Crystal & Space group & Case & Functional & Remark & Result & expt. \\
\hline
FePdCo2 & I4/mmm & -1.2% biaxial strain in the (001) plane & EAM (force field) & - & energy relative to the unstrained cell 1.305 meV/atom; mean in-plane stress, positive in tension -1.483 GPa & - \\
tetragonal Ti$_2$CaSrO$_6$ & No. 121 & (001) plane strained biaxially by -1.2% & BLYP & doubtful & hole mass (harmonic mean over directions) 1.273 m_e & - \\
YNbO4 & P21 & - & r²SCAN & doubtful: it includes the strain energy of another functional's geometry & energy of formation -3.36 eV/atom & - \\
Y2Ni3Ge4 & Cmce & - & PBE & - & energy of formation -0.63 eV/atom & - \\
orthorhombic SiS$_2$ & No. 72 & - & PBEsol+D3(BJ) & doubtful: it relaxed to a cell whose proportions differ from the given one's by over 8% & volume 21.9 Å³/atom & volume 24.96 Å³/atom (diffraction) \\
cubic TiHf$_3$N$_4$ & No. 221 & - & PW91 & - & density of states within about 0.2 eV of the Fermi level 0.383 states/eV per atom & - \\
orthorhombic MnLaSi$_2$ & No. 63 & - & LAK & - & net moment 0.83 μB/atom & saturation moment per atom 0.45 μB (powder, 4.2 K, magnetisation extrapolated to infinite field) \\
trigonal InAgO$_2$ & No. 156 & - & MACE-MPA-0 (machine-learned potential) & - & energy of formation -0.88 eV/atom & - \\